HSE12s run on NiAl2O4 (I41/amd, tetragonal), Ta(Al), 1 out of 8 finished: total spin moment ms of the cell = 6 μB, maximum site-projected spin moment = 1.755 μB
optB88-vdW run on ScZrTe (P4/nmm, tetragonal) finished: DOS within ~0.4 eV of EF = 0.740 states/eV per atom
DD-r²SCANH run on BiCrO3 (Pnma, orthorhombic) (remark: not the ground state) finished: calculated largest eigenvalue gap in the neighborhood of the Fermi level = 2.719 eV, calculated energy separation between the highest filled and lowest empty states = 2.719 eV, maximum site-projected spin moment = 2.588 μB; vs experiment: BiCrO3 (C2/c): band gap = 2.7 eV (approximate value); BiCrO3 (monoclinic distorted perovskite, C2/c): ordered moment = 2.55 μB (powder, for Cr, neutron diffraction)
HSE06 run on Co4Ga3Ge (P4/mmm, tetragonal), (110)-oriented surface, film 8.0 angstroms in thickness finished: DOS within ~0.2 eV of EF = 0.231 states/eV per atom, degree of spin polarisation around EF = 7.54 %, maximum site-projected spin moment = 1.808 μB
r2SCAN run on TiIr2Ga (I4/mmm) finished: lattice constant a = 4.077 Å, lattice constant c = 6.885 Å, crystal density = 14.57 g/cc, average nearest-neighbor distance = 2.668 Å, minimum atomic pair distance r_min = 2.668 Å
SOGGA run on L11 PdAg, In(Pd), 1 out of 16 (remark: doubtful) finished: DOS within ~0.4 eV of EF = 0.470 states/eV per atom
r²SCAN+rVV10 run on Tl2SnF2BrCl3 (C2) finished: volume per atom = 25.0 A^3/atom
r2SCAN run on Zr2Ir3PtSi4 (C222, orthorhombic), Ti(Zr), 1 out of 6 finished: lattice constant a = 5.574 Å, unit-cell edge length b = 5.575 Å, lattice constant c = 10.10 Å, average bond length at the dopant site (16 nearest neighbors) = 3.103 Å, relative change in mean atomic volume = -0.561 %
PBEsol run on X1-La2SiO5, Hf(La) (7-fold site), 1 out of 8 finished: calculated largest eigenvalue gap in the neighborhood of the Fermi level = 4.089 eV, calculated energy separation between the highest filled and lowest empty states = 0.335 eV; vs experiment: La2SiO5 (P21/c): optical gap = 4.94 eV (undoped, indirect Tauc plot, diffuse reflectance)
PBEsol run on HfSb2 (P4/nmm, tetragonal), V(Sb) (q = 0) (5-fold site), supercell of 24 atoms, under antimony-rich conditions finished: formation enthalpy = 2.77 eV
r2SCAN run on Nb3As2P (Imm2, orthorhombic), (010)-oriented surface, film 15.2 angstroms in thickness finished: surface energy σ = 2.62 J/m2
SevenNet-0 (machine-learned potential) run on La2MnAuN (P4/mmm) finished: elastic stiffness c44 = 21.05 GPa, Poisson's ratio from the Hill-averaged bulk and shear moduli = 0.346
r2SCAN run on BaRuP (P4/nmm, tetragonal), (101)-oriented surface, film 14.9 angstroms in thickness finished: surface energy σ = 0.93 J/m2
LAK run on perite PbBiO2Cl, (110)-oriented surface, film 5.1 angstroms in thickness finished: calculated minimum vertical band gap = 3.371 eV; vs experiment: PbBiO2Cl (Cmcm): optical gap = 2.45 eV (at an unstated temperature, by diffuse reflectance, on a powder)
r²SCAN+rVV10 run on ilmenite NiTiO3 (R-3), La substituting for Ti, 1 in 8 (remark: not the ground state) finished: substitutional energy = 2.52 eV
LDA run on Nb2Al3 (C2/m, monoclinic), (100)-oriented surface, film 10.4 angstroms in thickness finished: DOS within ~0.2 eV of EF = 0.562 states/eV per atom
PBEsol run on PdNi2 (P-3m1, trigonal), (10-11)-oriented surface, film 8.8 angstroms in thickness finished: surface energy σ = 2.12 J/m2
LDA run on Mg2Rh6C (Fm-3m, cubic), B(C), 1 out of 4 finished: DOS within ~0.4 eV of EF = 0.790 states/eV per atom
PBEsol run on V6RhCu (Pm-3, cubic), C(i) (q = 0), vs. pure elements, 32 atoms/cell finished: formation enthalpy = 1.22 eV
PBEsol run on Sc5PtNi4 (P4/mmm) finished: volume per atom = 15.7 A^3/atom
HSE06 run on β-cristobalite SiO2 (I-42d, tetragonal), vanadium atom occupying a Si lattice site, 1 out of 16 finished: calculated largest eigenvalue gap in the neighborhood of the Fermi level = 3.123 eV, calculated energy separation between the highest filled and lowest empty states = 3.123 eV, total spin moment ms of the cell = 1 μB, maximum site-projected spin moment = 0.799 μB; vs experiment: undoped SiO2 (α-quartz, P3121): band gap = 8.9 eV
LDA run on cotunnite (PbCl2), (110)-oriented surface, film 5.4 angstroms in thickness finished: electron affinity (EA) = 3.63 eV
BEEF-vdW run on Sc2C (R-3m, rhombohedral), Sc(i) (q = 0), supercell of 36 atoms, under scandium-rich conditions (remark: doubtful: it includes the strain energy of another functional's geometry) finished: formation enthalpy = 3.55 eV
r2SCAN run on In3Al3PAs5 (Pm), Si substituting for As (site 3 of 5), 1 in 10 finished: substitutional energy = 1.80 eV